ScAgSe2 (space group I-42d, no. 122); MS-PBEl; V/N: 28.2 A^3/atom
Ni2Al (space group P-62m); MACE-MPA-0 (machine-learned potential); V/N: 11.7 A^3/atom
ScAlN2 (space group I41/amd), at 4 GPa; r²SCAN; V/N: 9.8 A^3/atom
Al5P2As2Sb (space group Imm2, no. 44), at 4 GPa; GFN1-xTB (tight binding); V/N: 21.1 A^3/atom
Co2FeSi (space group Fm-3m), -1.2% uniaxial strain along [001]; HSEsol; V/N: 10.7 A^3/atom
Mo4SnPb3O16 (space group R3); r²SCAN; V/N: 16.4 A^3/atom
La2SbTe (space group C2/m); r²SCAN; V/N: 34.7 A^3/atom
Sn3CoMn2 (space group Cmmm, no. 65); SevenNet-0 (machine-learned potential); V/N: 18.6 A^3/atom
CuIrMg4Ge2 (space group P-6m2, no. 187); MACE-MPA-0 (machine-learned potential); V/N: 17.5 A^3/atom
ordered Sn0.25Si0.25Ge0.5 (space group Pmm2, no. 25); LAK; V/N: 26.2 A^3/atom
V10NiPt (space group P-1); HSE12; V/N: 12.8 A^3/atom
HfIn2MgO6 (space group R3, no. 146); MACE-MPA-0 (machine-learned potential); V/N: 12.4 A^3/atom
Sr3Ti2SnO9 (space group P-3m1), -3.6% uniaxial strain along [11-20]; r²SCAN; V/N: 12.2 A^3/atom
GaAl2CuLa (space group I4mm, no. 107), +1.5% biaxial strain in the (001) plane; HSE; V/N: 19.8 A^3/atom
Al4YSr (space group I-4m2, no. 119); r²SCAN+SOC; V/N: 24.8 A^3/atom
Ti2C (space group P-3m1); OFR2; V/N: 13.1 A^3/atom
Sc3ZnN (space group Pm-3m); r²SCAN; V/N: 16.9 A^3/atom
Al2In3PSb4 (space group R3m, no. 160); HSE; V/N: 30.7 A^3/atom
AlRhRu (space group Cmcm, no. 63); DFT-LDA; V/N: 13.5 A^3/atom
ordered Mg0.5Hg0.5Te (space group P3m1, no. 156); HSE; V/N: 34.6 A^3/atom
HgAg2SiSe3Te (space group Cm, no. 8), +1.5% biaxial strain in the (001) plane; DFT-LDA; V/N: 25.9 A^3/atom
Ta5Cr (space group C2/m), -1% uniaxial strain along [001]; GGA-PBEsol; V/N: 16.6 A^3/atom
CoPtMo2 (space group Pmm2, no. 25); EAM (force field); V/N: 14.8 A^3/atom
Zn4PdY (space group R3m, no. 160); MACE-MPA-0 (machine-learned potential); V/N: 17.1 A^3/atom
ZrMg2O4 (space group Pbam, no. 55); DFT-LDA; V/N: 11.2 A^3/atom
AlGa2In3As6 (space group P-4m2, no. 115); DFT-LDA; V/N: 24.7 A^3/atom
SbAsN2O2 (space group P1, no. 1); SevenNet-l3i5+D3(BJ) (machine-learned potential); V/N: 16.9 A^3/atom
BaSrCuGe (space group R3m); HSE; V/N: 36.7 A^3/atom
AlGa2PAs2 (space group I-4m2, no. 119), at 0.5 GPa; SCAN+rVV10; V/N: 21.6 A^3/atom
Au2Pt4CdMg5 (space group I4/mmm, no. 139), at 15 GPa; HSEsol; V/N: 14.6 A^3/atom
LiPtAl2 (space group Fm-3m); DFT-LDA; V/N: 13.4 A^3/atom [measured: volume 13.44 Å³/atom (diffraction)]
Mg2ZnO3 (space group Cmc21); PET-OMAD-S (machine-learned potential); V/N: 11.9 A^3/atom